Calculated properties

* tetragonal B₂AsSb (space group No. 115), (001) biaxial strain, ε = -2%: DFT (LDA) wavenumber of the lowest-lying optical phonon at the Brillouin zone centre (negative if imaginary) 153.7 1/cm
* hexagonal WSn₃Te₈ (space group No. 187): DFT-HSE06 calculated E_gap 0.00 eV
* orthorhombic PdNiSi₂ (space group No. 31), -3.6% biaxial strain parallel to (010), zero out-of-plane strain: DFT-PBE D(E) averaged from about 0.2 eV below to about 0.2 eV above EF 0.284 states/eV per atom
* trigonal Ti₃Ta₃Al₂C₄ (space group No. 156): MACE-MPA-0 (machine-learned potential) cell volume per atom 12.8 Å³/atom
* tetragonal KMgP (space group No. 129), (110) biaxial strain, ε = -4.5%: DFT-PBEsol wavenumber of the lowest-lying optical phonon at the Brillouin zone centre (negative if imaginary) 101.3 1/cm, average high-frequency dielectric constant 6.076, polarization-averaged long-wavelength refractive index 2.465
* monoclinic La₃LuO₆ (space group No. 6): DFT-r2SCAN calculated E_gap 4.22 eV
* AgGaTe2 (space group I-42d): DFT-r2SCAN theoretical density 5.860 g/cm³, average nearest-neighbor distance 2.679 Å, a-axis lattice constant 6.357 Å, c 12.14 Å, ⟨d⟩ from the Ag site to its 4 NNs 2.783 Å; vs observed: density = 6.05 g/cm³ (chalcopyrite, X-ray), a = 6.301, c = 11.96 Å (chalcopyrite, 298 K)
* trigonal copper aluminum dioxide (CuAlO₂) (space group No. 156): DFT-r2SCAN cell volume per atom 11.0 Å³/atom; vs observed: CuAlO2 (R-3m): volume = 10.04 Å³/atom (diffraction)
* hexagonal CrMn₄In (space group No. 186): DFT-PBE a-axis lattice constant 4.730 Å, c 7.915 Å
* tetragonal NaMnP (space group No. 129): DFT-r2SCAN net magnetic moment μ 0.83 μB per atom
* cubic SnZn₃Zr₄O₁₂ (space group No. 204): DFT-PBEsol cell volume per atom 12.0 Å³/atom
* α-dilithium oxide: DFT-PBE cell volume per atom 8.6 Å³/atom; vs observed: volume = 8.18 Å³/atom (diffraction)
* Nb (space group Im-3m), +2% biaxial strain in the (001) plane: optB88-vdW cell volume per atom 18.6 Å³/atom; vs observed: unstrained Nb (Im-3m): volume = 18.07 Å³/atom (diffraction)
* monoclinic TaVS₅ (space group No. 6): DFT-PBEsol net magnetic moment μ 0.03 μB per atom
* diantimony tritelluride (Sb₂Te₃), sheet, biaxially strained in plane by +1.5%: DFT-PBE wavenumber of the lowest-lying optical phonon at the Brillouin zone centre (negative if imaginary) 43.98 1/cm
* In8P3As5 (space group Amm2), Amm2 order with 54% unlike pairs: DFT-r2SCAN configurational energy relative to the ordered Amm2 structure containing 42% unlike pairs 0.517 meV per atom
* RuCo2NiSi8 (space group R3m), -3% uniaxial strain along [1-100]: MACE-MPA-0 (machine-learned potential) energy relative to the unstrained structure 3.964 meV per atom, stress along the uniaxial loading direction (positive for tension) -3.193 GPa
* rhombohedral C₂Si₃ (space group No. 160): DFT-PBE enthalpy of formation -0.02 eV atom⁻¹
* monoclinic ordered Si₁.₅Ge₀.₅C (space group No. 8): PET-MAD-S 1.6 (machine-learned potential) cell volume per atom 13.1 Å³/atom
* cubic Si₄Ge₃C (space group No. 215), under uniaxial strain of +1% in the [111] direction: GFN1-xTB (tight binding) D(E) averaged from about 0.2 eV below to about 0.2 eV above EF 0.125 states/eV per atom, energy relative to the unstrained structure 0.873 meV per atom, stress along the uniaxial loading direction (positive for tension) 1.457 GPa
* tetragonal SrCuTiO₄ (space group No. 107): SevenNet-0 (machine-learned potential) enthalpy of formation -2.05 eV atom⁻¹
* trigonal KAgBr₂ (space group No. 164), 3 GPa: PBE0 calculated Eg (direct) 4.012 eV
* orthorhombic PtNiAl₂ (space group No. 31), uniaxial [010] strain of -4.5%, laterally clamped: PET-MAD-S 1.6 (machine-learned potential) energy relative to the unstrained structure 14.35 meV per atom, stress along the uniaxial loading direction (positive for tension) -7.066 GPa
* L12 Ni₃Fe, +3% biaxial strain parallel to (001), zero out-of-plane strain: DFT (LDA) D(E) averaged from about 0.2 eV below to about 0.2 eV above EF 0.838 states/eV per atom, degree of spin polarisation around EF -60.20 %, maximum local spin moment 2.821 μ_B; vs observed: unstrained Ni3Fe (Pm-3m): ordered moment = 2.97 μB (for Fe, neutron diffraction)